Within PET-OMAD-S (machine-learned potential), WTeCrMoO12 in P4 is found to have an atomic volume of 13 Å³/atom.

Within DFT-PBE, CuNbWO6 in #146 is found to have a volumetric mass density of 6.551 g/cc, an average nearest-neighbor distance ⟨d_NN⟩ of 1.896 Å, an a-axis lattice constant of 5.247 Å, a cell parameter along the c axis of 13.91 Å and an average distance from the Cu site to its 6 nearest neighbors of 2.363 Å.

Within DFT-PBEsol, Ca2RuO4 in #64 (biaxial ε_∥ = +2%, (001) plane) (remark: doubtful) is found to have an energy relative to the unstrained structure of 6.086 meV per atom and a direction-averaged in-plane stress σ_ip (positive for tension) of 4.142 GPa.

Within DFT-PBEsol, FeGa2Te4 in #111 (pressure: 3 GPa) is found to have an atomic volume of 27 Å³/atom.

Within DFT-PBE, InGa2AlSb4 in #8 (pressure: 1.5 GPa) is found to have an atomic volume of 30 Å³/atom.

ZrTiCo2Bi2 in #115 was studied in PET-OMat-S+D3(BJ) (machine-learned potential), where its formation enthalpy equals -0.4 eV/atom.

SnSi2Ge3 in #9 (biaxial ε_∥ = +0.75%, (001) plane) was studied in r²SCAN+rVV10 (remark: doubtful), where its average electron effective mass equals 0.13 mₑ.

CuCNO in #160 was studied in DFT-PBEsol, where its volumetric mass density equals 3.681 g/cc, its average nearest-neighbor distance ⟨d_NN⟩ equals 1.350 Å, its a-axis lattice constant equals 3.174 Å, its cell parameter along the c axis equals 16.37 Å and its average distance from the O site to the atoms in its nearest-neighbour shell equals 1.260 Å.

KMo3S3 in P63/m was studied in DFT-PBEsol, where its atomic volume equals 21 Å³/atom.

ScNaSn in F-43m was studied in DFT-r2SCAN, where its density of states within about 0.2 eV of the Fermi energy equals 0.163 states/eV per atom and its Fermi velocity averaged over the Fermi surface equals 4.460 10⁵ m/s.

Within DFT (LDA), cubic perovskite NaNbO3 is found to have a calculated bandgap of 1.6 eV. As measured, NaNbO3 (Pm-3m) has an optical gap of 3.29 eV (cubic, powder, polymerised gel synthesis, UV-visible absorption).

Within optB88-vdW, HfWN2 in #187 is found to have an atomic volume of 11 Å³/atom.

Ta4MoS8 in #164 (+0.75% uniaxial deformation along [0001]) was studied in PBE+D3(BJ), where its calculated bandgap equals 0.0 eV.

PtCu3 in #221 was studied in SevenNet-l3i5 (machine-learned potential), where its formation enthalpy equals -0.2 eV/atom. Measurements on it find a formation enthalpy of -43.19 kJ/mol, or -0.1119 eV/atom (powder, direct synthesis calorimetry).

Within DFT-r2SCAN, PdCoGeSi in #6 is found to have an atomic volume of 14 Å³/atom.

Within DFT-PBEsol, Al4AsSb3 in #121 (remark: without LO-TO splitting) is found to have a maximum zone-center phonon frequency (no LO-TO splitting) of 347 cm-1.

Within DFT-PBEsol, PtVGeSi in #6 (biaxial ε_∥ = +3%, (001) plane) is found to have a first-shell Pt bond distance (max.) of 3.358 Å and an ε_⊥ (normal to the (001) plane) of -2.823 %.

Within DFT-PBE, Zn6WO8 in #225 (pressure: 4 GPa) is found to have an atomic volume of 11 Å³/atom.

CaSO4 in #216 was studied in SevenNet-0 (machine-learned potential), where its formation enthalpy equals -2.1 eV/atom. When CaSO4 (insoluble form, Cmcm) is measured, the formation enthalpy is -338.73 kcal/mol (298 K).

Within DFT-PBEsol, ZrNbCrN3 in #44 is found to have an atomic volume of 10 Å³/atom.

WMoS3Te in #156 (biaxial ε_∥ = -1.5%, (0001) plane) was studied in PBE+D3(BJ), where its ε_⊥ (normal to the (0001) plane) equals 0.542 %.

Within DFT-PBEsol, BaPb in #63 (biaxial ε_∥ = -0.8%, (001) plane) is found to have a first-shell Pb bond distance (max.) of 3.109 Å and an ε_⊥ (normal to the (001) plane) of 0.532 %.

Tl2ZnHfS4 in #12 was studied in MACE-MPA-0 (machine-learned potential), where its formation enthalpy equals -0.9 eV/atom.

Within SevenNet-0 (machine-learned potential), PbCaV2O6 in #123 is found to have an elastic stiffness c44 of 63.55 GPa.